DFT results

MgPt4InSi (P4/mmm)
functional: a learned potential, on a structure that the potential relaxed and DFT didn't
volume by a learned potential, on a structure that it relaxed and DFT didn't: 15.65 Å³ per atom
formation energy by a learned potential, on a structure that it relaxed and DFT didn't: -0.633 eV per atom
energy above rivals by a learned potential, on a structure that it relaxed and DFT didn't: 59 meV per atom

NaCaPtH6 (F-43m)
functional: a learned potential, on a structure that the potential relaxed and DFT didn't
volume by a learned potential, on a structure that it relaxed and DFT didn't: 10.07 Å³ per atom
formation energy by a learned potential, on a structure that it relaxed and DFT didn't: -0.390 eV per atom
energy above rivals by a learned potential, on a structure that it relaxed and DFT didn't: 77 meV per atom

monoclinic LaRuC$_2$ (Cc, #9)
functional: a learned potential, on a structure that the potential relaxed and DFT didn't
volume by a learned potential, on a structure that it relaxed and DFT didn't: 14.85 Å³ per atom
formation energy by a learned potential, on a structure that it relaxed and DFT didn't: -0.185 eV per atom
energy above rivals by a learned potential, on a structure that it relaxed and DFT didn't: 57 meV per atom

orthorhombic Rb$_6$NaLu$_5$F$_{22}$ (Fddd, #70)
functional: a learned potential, on a structure that the potential relaxed and DFT didn't
volume by a learned potential, on a structure that it relaxed and DFT didn't: 18.98 Å³ per atom
formation energy by a learned potential, on a structure that it relaxed and DFT didn't: -3.814 eV per atom
energy above rivals by a learned potential, on a structure that it relaxed and DFT didn't: 53 meV per atom

rhombohedral Ag$_2$Sn$_4$Sb$_2$P (R$\bar{3}$m, #166)
functional: a learned potential, on a structure that the potential relaxed and DFT didn't
volume by a learned potential, on a structure that it relaxed and DFT didn't: 24.51 Å³ per atom
formation energy by a learned potential, on a structure that it relaxed and DFT didn't: 0.077 eV per atom
energy above rivals by a learned potential, on a structure that it relaxed and DFT didn't: 116 meV per atom

trigonal Zr$_2$SeS$_2$ (P$\bar{3}$m1, #164)
functional: a learned potential, on a structure that the potential relaxed and DFT didn't
volume by a learned potential, on a structure that it relaxed and DFT didn't: 21.13 Å³ per atom
formation energy by a learned potential, on a structure that it relaxed and DFT didn't: -1.638 eV per atom
energy above rivals by a learned potential, on a structure that it relaxed and DFT didn't: 120 meV per atom

rhombohedral AgSn$_5$As$_3$P (R3m, #160)
functional: a learned potential, on a structure that the potential relaxed and DFT didn't
volume by a learned potential, on a structure that it relaxed and DFT didn't: 22.95 Å³ per atom
formation energy by a learned potential, on a structure that it relaxed and DFT didn't: -0.030 eV per atom
energy above rivals by a learned potential, on a structure that it relaxed and DFT didn't: 53 meV per atom

monoclinic Na$_3$TeO$_3$F$_3$ (P2$_1$, #4)
functional: a learned potential, on a structure that the potential relaxed and DFT didn't
volume by a learned potential, on a structure that it relaxed and DFT didn't: 12.90 Å³ per atom
formation energy by a learned potential, on a structure that it relaxed and DFT didn't: -2.118 eV per atom
energy above rivals by a learned potential, on a structure that it relaxed and DFT didn't: 68 meV per atom

cubic Cs$_2$LiAlH$_6$ (Fm$\bar{3}$m, #225)
functional: a learned potential, on a structure that the potential relaxed and DFT didn't
volume by a learned potential, on a structure that it relaxed and DFT didn't: 14.52 Å³ per atom
formation energy by a learned potential, on a structure that it relaxed and DFT didn't: -0.297 eV per atom
energy above rivals by a learned potential, on a structure that it relaxed and DFT didn't: 74 meV per atom

RhAs (P63/mmc)
functional: a learned potential, on a structure that the potential relaxed and DFT didn't
volume by a learned potential, on a structure that it relaxed and DFT didn't: 15.84 Å³ per atom
formation energy by a learned potential, on a structure that it relaxed and DFT didn't: -0.447 eV per atom
energy above rivals by a learned potential, on a structure that it relaxed and DFT didn't: 94 meV per atom
measured: RhAs (Pnma): volume = 15.09 Å³/atom (diffraction)

orthorhombic CaNiZnGe (Cmcm, #63)
functional: a learned potential, on a structure that the potential relaxed and DFT didn't
volume by a learned potential, on a structure that it relaxed and DFT didn't: 18.50 Å³ per atom
formation energy by a learned potential, on a structure that it relaxed and DFT didn't: -0.432 eV per atom
energy above rivals by a learned potential, on a structure that it relaxed and DFT didn't: 58 meV per atom

tetragonal ScPd$_3$H$_2$ (P4/mmm, #123)
functional: a learned potential, on a structure that the potential relaxed and DFT didn't
volume by a learned potential, on a structure that it relaxed and DFT didn't: 11.14 Å³ per atom
formation energy by a learned potential, on a structure that it relaxed and DFT didn't: -0.512 eV per atom
energy above rivals by a learned potential, on a structure that it relaxed and DFT didn't: 126 meV per atom

Li12BeTe3F8 (I-43m)
functional: a learned potential, on a structure that the potential relaxed and DFT didn't
volume by a learned potential, on a structure that it relaxed and DFT didn't: 12.61 Å³ per atom
formation energy by a learned potential, on a structure that it relaxed and DFT didn't: -2.450 eV per atom
energy above rivals by a learned potential, on a structure that it relaxed and DFT didn't: 69 meV per atom

cubic barium digermanide (BaGe$_2$) (Fd$\bar{3}$m, #227)
functional: a learned potential, on a structure that the potential relaxed and DFT didn't
volume by a learned potential, on a structure that it relaxed and DFT didn't: 24.39 Å³ per atom
formation energy by a learned potential, on a structure that it relaxed and DFT didn't: -0.383 eV per atom
energy above rivals by a learned potential, on a structure that it relaxed and DFT didn't: 200 meV per atom
measured: BaGe2 (I41/amd): volume = 27.93 Å³/atom (diffraction)

tetragonal K$_2$CaSe$_2$ (P$\bar{4}$m2, #115)
functional: a learned potential, on a structure that the potential relaxed and DFT didn't
volume by a learned potential, on a structure that it relaxed and DFT didn't: 31.80 Å³ per atom
formation energy by a learned potential, on a structure that it relaxed and DFT didn't: -1.554 eV per atom
energy above rivals by a learned potential, on a structure that it relaxed and DFT didn't: 141 meV per atom

orthorhombic BaMg$_4$P (Cmcm, #63)
functional: a learned potential, on a structure that the potential relaxed and DFT didn't
volume by a learned potential, on a structure that it relaxed and DFT didn't: 24.07 Å³ per atom
formation energy by a learned potential, on a structure that it relaxed and DFT didn't: -0.393 eV per atom
energy above rivals by a learned potential, on a structure that it relaxed and DFT didn't: 124 meV per atom

tetragonal LaMgGeB$_3$ (P4/mmm, #123)
functional: a learned potential, on a structure that the potential relaxed and DFT didn't
volume by a learned potential, on a structure that it relaxed and DFT didn't: 14.82 Å³ per atom
formation energy by a learned potential, on a structure that it relaxed and DFT didn't: -0.540 eV per atom
energy above rivals by a learned potential, on a structure that it relaxed and DFT didn't: 53 meV per atom

CaIrH3 (Pm-3m)
functional: a learned potential, on a structure that the potential relaxed and DFT didn't
volume by a learned potential, on a structure that it relaxed and DFT didn't: 9.62 Å³ per atom
formation energy by a learned potential, on a structure that it relaxed and DFT didn't: -0.451 eV per atom
energy above rivals by a learned potential, on a structure that it relaxed and DFT didn't: 117 meV per atom

orthorhombic KLuBeS$_3$ (Cmcm, #63)
functional: a learned potential, on a structure that the potential relaxed and DFT didn't
volume by a learned potential, on a structure that it relaxed and DFT didn't: 22.11 Å³ per atom
formation energy by a learned potential, on a structure that it relaxed and DFT didn't: -1.828 eV per atom
energy above rivals by a learned potential, on a structure that it relaxed and DFT didn't: 58 meV per atom

rhombohedral Sc$_2$B$_2$S (R$\bar{3}$m, #166)
functional: a learned potential, on a structure that the potential relaxed and DFT didn't
volume by a learned potential, on a structure that it relaxed and DFT didn't: 12.69 Å³ per atom
formation energy by a learned potential, on a structure that it relaxed and DFT didn't: -1.311 eV per atom
energy above rivals by a learned potential, on a structure that it relaxed and DFT didn't: 59 meV per atom

orthorhombic Li$_6$NiZn$_2$Si$_3$ (Imm2, #44)
functional: a learned potential, on a structure that the potential relaxed and DFT didn't
volume by a learned potential, on a structure that it relaxed and DFT didn't: 12.78 Å³ per atom
formation energy by a learned potential, on a structure that it relaxed and DFT didn't: -0.301 eV per atom
energy above rivals by a learned potential, on a structure that it relaxed and DFT didn't: 17 meV per atom

rhombohedral PdAu$_2$Sn$_2$Sb$_4$ (R$\bar{3}$m, #166)
functional: a learned potential, on a structure that the potential relaxed and DFT didn't
volume by a learned potential, on a structure that it relaxed and DFT didn't: 23.64 Å³ per atom
formation energy by a learned potential, on a structure that it relaxed and DFT didn't: -0.169 eV per atom
energy above rivals by a learned potential, on a structure that it relaxed and DFT didn't: 53 meV per atom

orthorhombic sodium trifluorostannate (NaSnF$_3$) (Aem2, #39)
functional: a learned potential, on a structure that the potential relaxed and DFT didn't
volume by a learned potential, on a structure that it relaxed and DFT didn't: 16.19 Å³ per atom
formation energy by a learned potential, on a structure that it relaxed and DFT didn't: -2.618 eV per atom
energy above rivals by a learned potential, on a structure that it relaxed and DFT didn't: 26 meV per atom

tetragonal Ca$_2$NiSi$_2$O$_7$ (P$\bar{4}$2$_1$m, #113)
functional: a learned potential, on a structure that the potential relaxed and DFT didn't
volume by a learned potential, on a structure that it relaxed and DFT didn't: 12.66 Å³ per atom
formation energy by a learned potential, on a structure that it relaxed and DFT didn't: -2.989 eV per atom
energy above rivals by a learned potential, on a structure that it relaxed and DFT didn't: 65 meV per atom